Calculated properties

## FeAg (space group P4/mmm)
LDA results
density of states within about 0.4 eV of the Fermi level: 0.933 states/eV per atom
spin polarisation near the Fermi level: -67.78 %
largest spin moment on one atom: 2.816 μB

## GaAl4Sb5 (space group Imm2)
r²SCAN results
electron effective mass: 0.18 m_e

## beta-ZrNI
optB88-vdW results
volume: 21.7 Å³/atom

## Pb2Cd3HgSe2Te4 (space group Cm)
LAK results
electron effective mass: 0.29 m_e

## Si3Ge (space group Cc)
GGA-PBE results
volume: 19.2 Å³/atom

## MgZn2O3 (space group P3m1)
GGA-PBE results
theoretical band gap: 1.24 eV
experiment: MgZn2O3 (alloy, P63mc): band gap 3.99 eV (film, optical transmission)

## WMoSe2Te2 (space group P-6m2), neutral W vacancy, 24-atom cell
LDA results
theoretical gap between filled and empty levels: 0.000 eV

## kotoite (Mg3B2O6), Cu substitutional on Mg (Cu_Mg) (site 2 of 2), 1 of 12 replaced
vdW-DF results
remark: doubtful: it includes the strain energy of another functional's geometry
substitution energy: 5.31 eV

## Sc2InAl3N6 (space group Amm2), neutral Sc vacancy (V_Sc) (site 1 of 2), 24-atom supercell, referenced to the pure elements
MACE-MPA-0 (machine-learned potential) results
formation energy: 7.33 eV

## fcc Co, (001) slab, 12.3 Å slab
GGA-PBE results
work function: 4.65 eV
experiment: Co (fcc, Fm-3m): work function 5 eV

## zinc-blende AlP (space group F-43m), (110) surface, 7.8 Å film
GGA-PBE results
mean distance to the nearest neighbour: 2.346 Å
distance between the film's outermost nuclei: 6.227 Å
shortest distance between two atoms: 2.337 Å

## SnSiC2 (space group R3m)
PET-OMat-S (machine-learned potential) results
lowest optical phonon at the zone centre (negative if imaginary): 174.8 cm⁻¹